First-principles data

LDA predicts that an isolated sheet of BN [Fmm2] (2 layers) has a calculated direct band gap of 4.239 eV. In experiments on BN (hexagonal layered, P63/mmc), the smallest direct gap is 6.36 eV (film, 300 K, photocurrent excitation spectroscopy).
LDA gives the (110) surface of rutile TiO2 [P42/mnm] (6.5 Å film) a calculated direct band gap of 2.318 eV. Experimentally, bulk TiO2 (rutile, P42/mnm) has a smallest direct gap of 3.2 eV.
HSE06 predicts that O2PbSn [P4mm] has a calculated direct band gap of 2.544 eV.
HSE06@PBE gives Cd3SSe2 [Cmc2_1] a calculated direct band gap of 1.603 eV.
SCAN gives the (010) facet of GeN2Sn [Ima2] (7.7 Å film) a calculated direct band gap of 2.012 eV.
LDA predicts that an isolated sheet of HLiO [P4/nmm] (1 layer) has a calculated direct band gap of 3.937 eV.
HSE06@PBE predicts that an isolated sheet of MoSeTe [P6_3mc] (3 layers) has a calculated direct band gap of 0.614 eV.
PBE+D3 gives the (11-20) facet of Mg2S3Zn [P-3m1] (9.1 Å film) a calculated direct band gap of 1.017 eV.
HSE06@PBE gives the (11-20) facet of CuPt-ordered AlAs2Ga (4.0 Å film) a calculated direct band gap of 2.634 eV.
HSE06 gives the (100) surface of GeSi5 [Imm2] (3.9 Å film, hydrogen-capped) a calculated direct band gap of 2.919 eV.
r2SCAN gives the (11-20) surface of LaAlH6 [R-3m] (9.7 Å film) a calculated direct band gap of 3.204 eV.
HSE06 predicts that a sheet of SnSSe [C2/m] (1 layer) has a calculated direct band gap of 1.823 eV.
PBEsol gives the (10-10) surface of ScInN2 [R-3m] (3.8 Å film) a calculated direct band gap of 0.436 eV.
PBEsol predicts that the (001) facet of GeO4Si [P2/c] (4.7 Å film) has a calculated direct band gap of 3.943 eV.
AM05 predicts that the (11-20) facet of C3GePb3Sn [P3m1] (9.9 Å film) (remark: doubtful: the gap is so narrow that the bands may be crossed or inverted) has a calculated direct band gap of 0.099 eV.
HSE06@PBE gives cinnabar CdTe [P3_121] a calculated direct band gap of 0.906 eV. In the lab, CdTe (zinc blende, F-43m) shows a band gap of 1.5 eV.
HSE06 predicts that AlN2Sc [P4/mmm] has a calculated direct band gap of 1.821 eV.
PBE predicts that O2Si [P2_1] has a calculated direct band gap of 5.660 eV. Experiment gives O2Si (P42/mnm) an optical gap of 8.75 eV (single crystal, 290 K, optical absorption threshold).
HSE06@PBE gives the (11-20) facet of Al2AsP [R3m] (5.9 Å film) a calculated direct band gap of 0.964 eV.
HSE06@PBE predicts that Y2CdZrO6 [P21/c] has a calculated direct band gap of 3.450 eV.
rSCAN predicts that a sheet of 1T-HfSe2 [P-3m1] (4 layers) has a calculated direct band gap of 1.699 eV. Measurements on bulk HfSe2 (1T, P-3m1) find a smallest direct gap of 2.02 eV (reflectivity).
HSE03 predicts that the (11-20) surface of LiAlS2 [P3m1] (9.4 Å film) has a calculated direct band gap of 3.364 eV.
PBEsol gives the (11-20) surface of α-NaAlO2 [R-3m] (4.3 Å film) a calculated direct band gap of 2.309 eV.
HSE06 predicts that an isolated sheet of CdP2S6Zn [C2] (2 layers) has a calculated direct band gap of 3.614 eV.
r2SCAN+D4 predicts that an isolated sheet of GaInSe2 [P3m1] (2 layers) has a calculated direct band gap of 1.503 eV.
PBE0@PBE predicts that the (001) facet of MgO (8.4 Å film) has a calculated direct band gap of 5.861 eV. Experiment gives bulk MgO (rock-salt, Fm-3m) a band gap of 7.8 eV (approximate).
HSE06 gives the (010) facet of N2OSiTi [Cc] (8.7 Å film) a calculated direct band gap of 2.971 eV.
PBEsol predicts that the (11-20) facet of GeSeSn2Te2 [P3m1] (8.7 Å film) has a calculated direct band gap of 0.775 eV.
HSE06@PBE predicts that an isolated sheet of BiSbSeTe2 [Pm] (2 layers) has a calculated direct band gap of 0.693 eV.
PBE gives AlIn2P3 [P3m1] a calculated direct band gap of 1.257 eV.
HSE06+D3(BJ) gives the (11-20) surface of Ga2AlAs2Sb [P3m1] (8.3 Å film) a calculated direct band gap of 1.914 eV.
HSE06@PBE predicts that an isolated sheet of HfSSe [P3m1] (5 layers) has a calculated direct band gap of 2.433 eV.